Task: estimate the r²SCAN result for γ-H3NiZr.
Answer: formation energy per atom -0.48 eV per atom

Task: estimate the r2SCAN+U result for AlB2NiO6 [No. 2].
Answer: largest site-resolved magnetic moment 1.08 Bohr magnetons, spontaneous magnetization 0.00 T and energy advantage of parallel spin alignment over the best alternative arrangement -1.9 meV per magnetic atom

Q: What does r²SCAN give for NaMgPtSi [P63mc]?
A: The calculated VBM–CBM gap is 0.00 eV.

Task: estimate the r²SCAN result for B2Os2ScV [No. 189].
Answer: shear modulus 185.5 GPa and Young modulus 455 GPa

Task: estimate the r2SCAN+rVV10 result for BiBr2SeTl [No. 62].
Answer: formation energy per atom -0.78 eV per atom

Q: What does PBE give for CaGeHSc [No. 187]?
A: The average volume per atom is 19.5 Å3/atom.

Q: What does HSE06 give for Cl4FPa [No. 9]?
A: The calculated smallest direct gap is 3.90 eV.

Task: estimate the r2SCAN linear response, Monte Carlo result for Cl6K2MnPd [No. 83] (transition: Néel).
Answer: linear-response Néel temperature TN 444 K

Task: estimate the r2SCAN+D4 result for AuFHg2Te2 [No. 2].
Answer: net magnetic moment μ 0.00 μB per atom

Measurements on EuNi2P2 (I4/mmm) find a bulk modulus of 103 GPa (single crystal, single-crystal XRD in diamond anvil cell).
Q: What does r²SCAN give for EuNi2P2 [I4/mmm]?
A: The bulk modulus is 115 GPa.

Task: estimate the r²SCAN result for As2NaPt2 [No. 11].
Answer: average volume per atom 19.2 Å3/atom

Q: What does r²SCAN give for Y2CoMnO6 [P21/c]?
A: The net magnetic moment μ is 0.00 μB per atom.

Q: What does PBEsol+DMFT at 600 K give for As4Li2Mg2Mn3 [No. 121] (double counting: following, kelvin: 600)?
A: The magnetic-ion contribution to the states at the poorer edge of the DMFT gap (0 if there is no gap or a wide band sets it) is 30 %.

Q: What does r²SCAN give for Cs2O4W [No. 12]?
A: The calculated VBM–CBM gap is 5.39 eV.

Task: estimate the r2SCAN+rVV10 result for Sb2SnZn [No. 122].
Answer: formation energy per atom -0.08 eV per atom

Task: estimate the r²SCAN result for N2NbTh [No. 62].
Answer: ρ 10.53 g/cc, E_hull (compound itself excluded from the hull) -36 meV/atom, energy of cohesion 7.08 eV per atom and electronic density of states at the Fermi level N(EF) 0.09 per eV per atom

Q: What does PBE give for Cr2OS2 [No. 123]?
A: The largest site-resolved magnetic moment is 2.08 Bohr magnetons, the spontaneous magnetization is 0.00 T and the energy advantage of parallel spin alignment over the best alternative arrangement is -304.4 meV per magnetic atom.

Task: estimate the r2SCAN+U result for NaFePO5 [P1].
Answer: ρ 3.20 g/cc and E_hull (compound itself excluded from the hull) 84 meV/atom

Q: What does PBE give for Ce3Cu3Sc2Zr2 [No. 123]?
A: The ρ is 7.09 g/cc, the E_hull (compound itself excluded from the hull) is 27 meV/atom, the energy of cohesion is 4.56 eV per atom and the electronic density of states at the Fermi level N(EF) is 1.12 per eV per atom.

Measurements on Br3CdCs (P63/mmc) find an optical gap of 4.1 eV (experimental value quoted from earlier work).
Task: estimate the HSE06 result for Br3CdCs [No. 140].
Answer: calculated VBM–CBM gap 1.92 eV

Q: What does HSE06 give for Rb2(N3)I [P4/mbm]?
A: The calculated smallest direct gap is 5.44 eV.

Q: What does r2SCAN+rVV10 give for CuKS2Zn [No. 119]?
A: The net magnetic moment μ is 0.00 μB per atom.

Q: What does r2SCAN+rVV10 give for Li5AsSe [R3m]?
A: The net magnetic moment μ is 0.00 μB per atom.

Task: estimate the the Bethe-Salpeter equation (on r2SCAN's bands) result for BeLiO4P [No. 82] (gap: G0W0).
Answer: S1 exciton binding energy (BSE) 1.360 eV, E(first bright exciton) − E(S1) 0.000 meV, offset above S1 of the lowest singlet exciton that is not optically dark 0.000 meV, total oscillator strength per unit volume of the lowest-energy bright exciton 0.62 per nm³, polarization-maximized oscillator strength of the lowest bright excitonic transition 0.9 per nm³ and singlet–triplet exchange splitting of the lowest exciton 336.7 meV